- tetragonal KMn2As2 [I4/mmm]: r2SCAN meta-GGA formation enthalpy -0.62 eV per atom
- orthorhombic IrBe2 [Fddd]: r2SCAN+rVV10 ρ 11.57 g cm⁻³, cohesive energy of the solid 5.61 eV per atom, density of states at the Fermi level 0.502 per eV per atom
- rhombohedral Li2Zn2S3 [R-3m]: HSE06+D3 formation enthalpy -1.05 eV per atom
- rhombohedral Hf5B2CTe2 [R-3m]: r2SCAN meta-GGA shear elastic modulus 90 GPa, modulus of elasticity 224 GPa
- MgAl2HfN4 [Pc]: HSEsol net magnetic moment μ 0.00 Bohr magnetons per atom
- cubic Cs3BaGaTe4 [P-43n], temperature: 300: Boltzmann equation in PET-MAD, on a structure that the potential relaxed and DFT didn't κ_C/(κ_P + κ_C) at 300 K (phonon BTE, ML potential) 38.08 %, four-phonon scattering fraction for heat-carrying phonons at 300 K (BTE, MLIP) 6.4 %, cutoff MFP giving half of the total lattice thermal conductivity at 300 K by the BTE with a machine-learned force field 22.5 nm, κ_ph(300 K) along a from Boltzmann transport with a machine-learned force field 0.47 W/(m K), κ_ph,b (300 K, MLIP + BTE) 0.47 W/(m K), c-axis lattice thermal conductivity at 300 K from the Boltzmann transport equation with a machine-learned potential 0.47 W/(m K)
- CuAl3Sb2Te2 [P-4m2], (101) surface: r2SCAN meta-GGA (remark: may be polar) E_surf 0.58 J m-2
- orthorhombic LiAg2Sb [Cmcm]: r2SCAN meta-GGA charge-current spin polarization P_j (majority spin positive) 0.00 %, lowest intraband plasma frequency over all polarization directions 3.50 eV, largest principal value of the plasma frequency tensor 4.63 eV, electron mean free path–resistivity product λρ_0 22.6 10⁻¹⁶ Ω m², ρλ along the best axis 18.6 10⁻¹⁶ Ω m², highest ρλ among the transport axes 30.1 10⁻¹⁶ Ω m²
- cubic Y4CuGa12 [Im-3m]: r2SCAN meta-GGA color coordinate difference a* − b* -1.0
- hexagonal Nb2In2N [P6_3/mmc]: r2SCAN meta-GGA net magnetic moment μ 0.00 Bohr magnetons per atom
- tetragonal IrGaGe [P4mm]: r2SCAN meta-GGA formation energy with respect to competing phases 180 meV atom⁻¹
- MoO3 [I23]: r2SCAN+U shear elastic modulus 32 GPa, modulus of elasticity 76 GPa
- BaAg2GeS4 [I222]: r2SCAN meta-GGA vertical energy gap from the conduction band edge to the next band up 1.65 eV, smallest separation ΔE_min to the next band for near-edge hole states 1.53 eV, hole effective mass in the lightest direction 0.41 m0, largest principal effective mass of holes 0.73 m0, abs(E_v↑ − E_v↓) 0.00 eV, energy separation to the next band at the valence band maximum 1.65 eV
- monoclinic CuAu3Ga2Al2Te8 [P2]: HSE06 hybrid DFT computed band-gap energy 0.92 eV
- orthorhombic strontium orthostannate [Cmce]: HSE06 hybrid DFT computed band-gap energy 4.61 eV; vs measured: optical gap 4.6 eV (roughly, at an unstated temperature, by optical absorption)
- rhombohedral Cs2NaNi3RhTe6 [R-3m]: r2SCAN meta-GGA cell volume per atom 29.4 Å3/atom
- wurtzite beryllium oxide [P6_3mc]: GGA-PBEsol net magnetic moment μ 0.00 Bohr magnetons per atom
- cubic SbBr4 [P-43m], element: Sb: r2SCAN, with a core hole mean Sb 3d5/2 core-level binding energy from core-hole calculations 528.81 eV, span of 3d5/2 XPS binding energies over all antimony sites 0.00 eV
- V2Fe4GeSi [R-3m]: r2SCAN meta-GGA net magnetic moment μ 0.00 Bohr magnetons per atom
- monoclinic CaWN2 [P2_1/m]: HSE06 hybrid DFT computed band-gap energy 0.00 eV
- Cu5HgSn2Te4Se4 [P-42m]: r2SCAN meta-GGA ρ 6.29 g cm⁻³, formation energy with respect to competing phases 26 meV atom⁻¹, cohesive energy of the solid 3.09 eV per atom, density of states at the Fermi level 0.30 per eV per atom
- trigonal AsP [P3m1], bands: hse06, direction: fastest, kelvin: 300, field: 100, length: 50: ensemble Monte Carlo (on r2SCAN's valleys corrected by HSE06) (remark: with couplings borrowed from higher states) electron peak velocity v_peak 0.85 10⁷ cm/s, electric field to reach 90% of the maximum electron drift velocity 23 kV/cm, (v_peak − v_d(2E_peak))/v_peak for electrons 2 %, electron drift velocity v_d at E = 100 kV/cm 0.84 10⁷ cm/s, average electron energy at 100 kV/cm 0.388 eV, electron ⟨v⟩ over the first 50 nm travelled at F = 100 kV/cm 1.63 10⁷ cm/s
- rhombohedral lithium metavanadate [R3c]: a switching path (energies and Berry phases in r2SCAN) intrinsic ferroelectric switching field E_sw 24.1 MV/cm
- Ba2La2Nd2Mg3HfTa2O18 [P21/c], neutral O vacancy: r2SCAN meta-GGA (remark: 4f moments left out) vacancy formation energy of the most electronegative element 6.45 eV, change in net spin moment caused by a single vacancy 0.00 μ_B
- tetragonal HfTi2Cu [P4/mmm]: r2SCAN meta-GGA formation enthalpy 0.06 eV per atom
- tetragonal InAl4As5 [I-4]: MPB, on r2SCAN+rVV10 with the gap of HSE06 shortest wavelength with anomalous dispersion in a waveguide 704 nm
- Hf2Te3 [R-3]: r2SCAN+rVV10 shear elastic modulus 40 GPa, modulus of elasticity 100 GPa
- cubic zinc polonide [F-43m]: r2SCAN meta-GGA ε_∞ (r2SCAN) 12.44
- monoclinic KGaV2O7 [P2_1]: Boltzmann equation in r2SCAN+U wave-like tunneling fraction of the lattice thermal conductivity at 300 K from the Boltzmann transport equation with r2SCAN+U 33.10 %, r2SCAN+U Boltzmann-transport phonon thermal conductivity anisotropy factor (highest/lowest direction) at T = 300 K 3.09, minimum over directions of the lattice thermal conductivity κ_l at 300 K from Boltzmann transport using r2SCAN with a Hubbard U correction 0.45 W/(m K), average frequency-normalised phonon broadening at 300 K from r2SCAN+U Boltzmann transport calculations 4.86 %, average lattice thermal conductivity at 300 K (r2SCAN+U) 1.06 W/(m K)
- Li3UF6 [Cmcm]: r2SCAN+U computed smallest valence-to-conduction band separation at the same k-point 2.36 eV
- rhombohedral tritungsten carbide [R-3c]: r2SCAN meta-GGA cell volume per atom 13.4 Å3/atom
- orthorhombic InAl2Sb3 [Amm2]: r2SCAN+rVV10 bulk modulus K 49 GPa